Simulation summary

| crystal | symmetry | system | measured | functional | remark | result |
|---|---|---|---|---|---|---|
| Y2AlCo3 | R-3m | - | - | N12 | - | mean atomic volume 15.5 A^3/atom |
| L12 TiPd₃ | Pm3̄m | -1.2% strain applied along the [111] axis | unstrained TiPd3 (Pm-3m): volume 13.94 Å³/atom (diffraction) | DFT-r2SCAN | - | mean atomic volume 14.7 A^3/atom |
| Fe₄Zr₅Si₃ | C2 | - | - | DFT-PBEsol | - | average DOS within approximately ±0.4 eV of the Fermi level 0.795 states/eV per atom |
| Ga2AlAs3 | Cmc21 | -1% uniaxial strain along [100] | - | MACE-MPA-0+D3(BJ) (machine-learned potential) | - | mean atomic volume 22.8 A^3/atom |
| Nb₂C | P3̄m1 | biaxial ε∥ = +2.25%, (101̄0) plane | - | LAK | - | average DOS within approximately ±0.2 eV of the Fermi level 0.304 states/eV per atom; mean Fermi speed 3.819 10⁵ m/s |
| NiAs-type NbS | - | - | volume 15.42 Å³/atom (diffraction) | MACE-MPA-0 (machine-learned potential) | - | mean atomic volume 15.7 A^3/atom |
| MoVS₂Se₂ | P6̄m2 | - | - | rVV10 | without LO-TO splitting | highest Γ-point phonon frequency 383 1/cm |
| ScCo2Ga4 | R-3m | - | - | DFT-PBEsol | - | ΔHf -0.42 eV atom⁻¹ |
| MnGa₂Al₆ | P6̄2c | - | - | HISS | doubtful: it includes the strain energy of another functional's geometry | energy per atom referenced to the P6̄2m-ordered phase with 0% unlike pairs 112.6 meV per atom |
| SnPtSe4 | C2/m | - | - | M05-2X | - | computed energy gap 2.98 eV |
| Zr₅Zn₄Al | P4/mmm | - | - | PET-MAD-S 1.6 (machine-learned potential) | - | elastic stiffness coefficient c44 63.23 GPa; Poisson's ratio (Voigt–Reuss–Hill average) 0.358; longitudinal wave speed cL in a polycrystal 4.747 km/s; transverse sound velocity vt of the polycrystalline aggregate 2.235 km/s; elastic Debye temperature θD 283.1 K |
| Ta₇VC₄ | Pm | - | - | DFT-HSE06 | - | average DOS within approximately ±0.4 eV of the Fermi level 0.195 states/eV per atom |
| MgMoIr2 | P4/mmm | - | - | DFT-PBEsol | - | frequency of the lowest Γ-point optical mode (negative values denote imaginary frequencies) 109.3 1/cm |
| Cu₂In₃Sb₂ | C2/m | - | - | optB88-vdW | doubtful: it includes the strain energy of another functional's geometry | ΔHf 0.15 eV atom⁻¹ |
| Os₂Sb₂TeS | P1̄ | -2.4% strain applied along the [010] axis | - | MACE-MPA-0+D3(BJ) (machine-learned potential) | - | mean atomic volume 20.0 A^3/atom |
| Rb₂AgLaCl₆ | Fm3̄m | biaxial ε∥ = +1.5%, (110) plane | - | PET-MAD-S 1.6 (machine-learned potential) | - | mean atomic volume 32.8 A^3/atom |
| Ag4TeF2 | I4/mmm | - | - | HSE06+D3 | - | computed minimum vertical band gap 3.541 eV |
| Ir2CuAl | P4/mmm | - | - | DFT-r2SCAN | - | elastic Debye temperature θD 383.6 K |
| MgFeC₂O₆ | R3̄ | - | - | DFT-PBEsol | - | mean atomic volume 9.4 A^3/atom |
| FeTaNbO6 | Cm | spins 120° spiral | - | DFT (LDA) | - | computed energy gap 0.00 eV |
| C₄H₃OsO₄P | Cc | - | - | DFT-PBEsol | doubtful | conduction-band effective mass 3.93 m0 |
| Ag₂CdGeTe₃S | Cm | ordering with Cm symmetry, 67% of pairs unlike | - | DFT (LDA) | doubtful: it includes the strain energy of another functional's geometry | energy per atom referenced to the P1-ordered phase with 67% unlike pairs 2.710 meV per atom |
| MnFe₆ | C2/m | - | - | DFT-PBEsol | not the ground state; doubtful | net magnetic moment μ 0.13 μB per atom |
| rhombohedral LaFeO₃ | - | +2% strain applied along the [112̄0] axis | - | DFT-PBEsol | doubtful | σ_uniaxial (tensile > 0) 3.369 GPa |
| TaAg₈ | I4/mmm | - | - | DFT (LDA) | - | mean atomic volume 16.3 A^3/atom |
| Li₄Zn₃ | R3̄m | R3̄m symmetry prior to optimization | - | PET-OMAD-S (machine-learned potential) | - | ΔHf -0.14 eV atom⁻¹ |
| LiCu₂SbSe₄ | I4̄2m | - | - | DFT-r2SCAN | - | mean atomic volume 23.5 A^3/atom |
| Ba₃In₂O₆ | I4/mmm | +1.5% strain applied along the [100] axis | unstrained Ba3In2O6 (tetragonal, I4/mmm): band gap 2.8 eV (powder) | PBE0 | - | computed energy gap 2.90 eV |
| NaBiHf₂O₆ | C2/m | cell parameters taken from NaBiTi₂O₆ | - | DFT-HSE06 | - | computed energy gap 3.98 eV |
| MnFe₂Co₂ | Fmm2 | [010], [001] shear strain component = +1.12% | - | SevenNet-0 (machine-learned potential) | doubtful: it relaxed to a cell whose proportions differ from the given one's by over 8% | energy relative to the unstrained structure -0.036 meV per atom; shear stress τ -0.085 GPa |
| Pd₈AuGe₂ | C2/m | biaxial ε∥ = -3%, (001) plane | - | DFT-r2SCAN | - | maximum first-shell bond length around germanium 2.747 Å; out-of-plane strain normal to (001) 4.274 % |
| Sr6Ca6SnSi5 | P-6 | +1.5% biaxial strain in the (0001) plane | - | DFT-HSE06 | - | computed minimum vertical band gap 0.314 eV |